Simulation summary

At the MGGAC level, the (100) surface of Ga3NPAs (space group Imm2) (3.7 Å film) shows a valence band maximum below the vacuum level of 5.27 eV.
According to rev-vdW-DF2, Al3InSe10 (space group P1) has a direction-averaged hole mass mh (harmonic mean) of 1.479 m_0 and a ΔE_mix vs. Cc In₂Se₅ and Cc Al₂Se₅ of 7.348 meV per atom.
At the PET-MAD-S 1.6+D3(BJ) (machine-learned potential) level, CuInSnTe₄ (space group I4̄, No. 82) shows an enthalpy of formation of -0.28 eV atom⁻¹.
At the PET-OMat-S (machine-learned potential) level, Ti₄FeRh (space group P4/mmm, No. 123) shows a V/N of 14.8 Å3/atom.
At the HISS level, the Te_Se defect in LaPd₄Se₂ (space group P4₂/mnm, No. 136) (1 of 8 replaced) shows an electronic DOS in a window of about ±0.4 eV centered on the Fermi energy of 0.325 states/eV per atom.
According to GGA-PBEsol, a (001) film of Rb2HgGeSe4 (about 14 Å thick (on the ordered crystal's own axes), with Te for the outermost Se) (remark: doubtful: the cells may differ in a second way, such as a distortion that only some of them made, so their differences needn't come from the stated change) has an electron affinity of 3.73 eV.
According to GGA-PBEsol, the Co_W defect in δ-WN (1 of 18 replaced) has an electronic DOS in a window of about ±0.4 eV centered on the Fermi energy of 0.447 states/eV per atom.
At the HSE level, the (112̄0) facet of SrCa₂Mg₂Ga₂ (space group R3̄m, No. 166) (7.3 Å thin film) (remark: doubtful: it includes the strain energy of another functional's geometry) shows a surface energy γ of 0.75 J/m².
According to r2SCAN+D3(BJ), Sn substituting for Te (next to 1 Ti and 2 Zr) in ZrTiTe4 (space group P2/m) (1 in 16) has an electronic DOS in a window of about ±0.4 eV centered on the Fermi energy of 0.507 states/eV per atom.
According to HSE, the (010) facet of ZrTi₃Nb₃ (space group P2₁/m, No. 11) (11.8 Å thin film) has a workfunction of 4.42 eV.
According to HSE12, the (010) facet of laurionite-type BaHOCl (4.8 Å thin film) has a calculated VBM–CBM gap of 6.17 eV.
According to r2SCAN+rVV10, Fe substituting for Cd in wurtzite CdS (space group P63mc) (1 in 18) has a net spin magnetisation per cell of 4 μB and a maximum site-projected spin moment of 3.445 μB.
At the HSE level, the (110) facet of perite (PbBiO₂Cl) (10.2 Å thin film) shows a surface energy γ of 0.32 J/m².
According to r²SCAN, the neutral V_Ti defect in Ti₂Nb₃CN₄ (space group P6̄m2, No. 187) (supercell size: 40 atoms) has an electronic DOS in a window of about ±0.4 eV centered on the Fermi energy of 0.326 states/eV per atom.
At the HSE level, the (110) facet of YScAgCu (space group P4mm, No. 99) (11.9 Å thin film) (remark: doubtful: it includes the strain energy of another functional's geometry) shows a surface energy γ of 1.14 J/m².
At the TPSSh level, ordered MgZr₀.₅Ti₀.₅O₃ (space group P2₁/c, No. 14) shows a calculated VBM–CBM gap of 3.98 eV.
At the HSE level, ordered Sr₂Si₀.₅Ge₀.₅F₈ (space group C2/m, No. 12) shows a ΔE_mix vs. C2/m Sr₂SiF₈ and C2/m Sr₂GeF₈ of 1.143 meV per atom.
At the GGA-PBEsol level, the (100) surface of LaAu2ZnAl (space group I-4m2) (6.3 Å film) shows an electronic DOS in a window of about ±0.2 eV centered on the Fermi energy of 0.766 states/eV per atom.
At the r²SCAN level, the (110) surface of Ta3W4Mo (space group P4/mmm) (11.3 Å film) shows a workfunction of 4.77 eV.
According to r²SCAN, the (0001) facet of Pt₇Pd₂ (space group P3̄1m, No. 162) (13.5 Å thin film) has a mean distance to the closest neighbouring atom of 2.760 Å, a z_max − z_min of the slab's atomic positions of 11.35 Å and a smallest interatomic separation of 2.758 Å.
At the r²SCAN level, AuCu2 (space group I4/mmm) shows an electronic DOS in a window of about ±0.4 eV centered on the Fermi energy of 0.292 states/eV per atom.
At the r²SCAN level, Nb substituting for Cu (site 2 of 2) in Cu2ZnGeTe4 (space group I-4) (1 in 8) shows a lattice parameter a of 6.082 Å, a unit-cell edge length c of 12.11 Å, a ⟨d⟩ from the doped site to its 4 NNs of 2.689 Å and an atomic volume change ΔΩ/Ω0 of 2.944 %.
According to GGA-PBEsol, a (0001) film of Co2Se3 (about 10 Å thick, with Mn for the outermost Co) (remark: doubtful: a label or description may not fit the structure that was computed) has a maximum site-projected spin moment of 2.757 μB.
At the LDA level, Ge substituting for S (site 2 of 3) in TiS3 (space group P21/m) (1 in 24) (remark: doubtful: it includes the strain energy of another functional's geometry) shows a substitution energy E_sub of 1.77 eV.
According to GAM, double perovskite Cs2NaFeCl6 (space group Fm-3m) has a maximum site-projected spin moment of 3.926 μB. When it is measured, the ordered moment is 3.4 μB (for Fe, 1.5 K, neutron powder diffraction).
At the LDA level, the (101̄0) facet of Ti₂FeAl₃ (space group P6₃/mmc, No. 194) (13.1 Å thin film) shows a magnetization M of 0.02 μ_B/atom.
According to MACE-MPA-0 (machine-learned potential), the neutral Ag_Au defect (5-fold site) in La₂Au₃AgSi₄ (space group P4̄m2, No. 115) (30 atoms per supercell, pure elements as reference) has a defect formation energy of 0.86 eV.
At the optB88-vdW level, RuAgF₆ (space group R3̄, No. 148) shows a maximum site-projected spin moment of 1.973 μB.
At the GGA-PBEsol level, O substituting for N in Al4NPAs2 (space group Pmm2) (1 in 4) shows an electronic DOS in a window of about ±0.4 eV centered on the Fermi energy of 0.090 states/eV per atom.
At the GGA-PBEsol level, the (112̄0) facet of TiIr₂RhAl₄ (space group R3̄m, No. 166) (8.5 Å thin film) (remark: not the ground state) shows a surface energy γ of 1.70 J/m².
According to MACE-MPA-0 (machine-learned potential), the neutral V_S defect (next to 2 Mo and 1 W) in a sheet of ZrWMoS₆ (27 atoms per supercell, pure elements as reference) has a defect formation energy of 2.51 eV.
According to r²SCAN, Sr2PdIn2Sn4 (space group I4/mmm) has a calculated VBM–CBM gap of 0.00 eV.